Calculated properties

[DFT-r2SCAN] PbGeSiO6 (space group P2, no. 3): formation energy from the elements = -1.74 eV atom⁻¹
[SevenNet-l3i5 (machine-learned potential)] ordered SrHf0.5Zr0.5O3 (space group Pmna, no. 53): formation energy from the elements = -3.32 eV atom⁻¹
[DFT-r2SCAN] MnFe2Pd4Ni5 (space group Pmm2, no. 25) (remark: doubtful: it includes the strain energy of another functional's geometry): formation energy from the elements = -0.16 eV atom⁻¹
[MACE-MPA-0 (machine-learned potential)] NiPt5GeSi5 (space group Pm): formation energy from the elements = -0.52 eV atom⁻¹
[DFT-r2SCAN] LaPb3 (space group Pm-3m, no. 221): formation energy from the elements = -0.55 eV atom⁻¹; vs measured: formation enthalpy -229.3 kJ/mol (300 K, direct isoperibol calorimetry)
[PET-MAD-S 1.6+D3(BJ) (machine-learned potential)] InGa3S4 (space group P3m1): formation energy from the elements = -0.80 eV atom⁻¹
[TPSS] Al2TaNbO8 (space group P2) (remark: doubtful: it includes the strain energy of another functional's geometry): formation energy from the elements = -2.86 eV atom⁻¹
[DFT-PBEsol] ordered ZnS0.6Se0.4 (space group I-4m2, no. 119): formation energy from the elements = -0.75 eV atom⁻¹